Computed values

tistarite (titanium(III) oxide) | LDA (remark: doubtful) | average DOS within approximately ±0.4 eV of the Fermi level 0.475 states/eV per atom
Ga4AlN5 (space group I-4), Se substituting for N (next to 4 Ga), 1 in 15 | PBEsol | theoretical largest energy gap near the Fermi level 1.808 eV | theoretical E_LUMO − E_HOMO 0.000 eV; vs experiment: Al0.2Ga0.8N (alloy, wurtzite, P63mc): band gap 3.88 eV (film, 295 K, optical transmission)
Hf4S5ClSe2 (space group P3m1), far pair | PBE+D3(BJ) (remark: doubtful: the moment doesn't fit the electron count, so bands are partly filled on this k-mesh) | net magnetic moment of the simulation cell (spin only) 0.665 Bohr magnetons | largest on-site spin moment 0.040 Bohr magnetons
C54-titanium disilicide | PBE | ΔE_f -0.6 eV per atom; vs experiment: formation enthalpy -160 kJ/mol, or -0.554 eV/atom (mass spectrometry)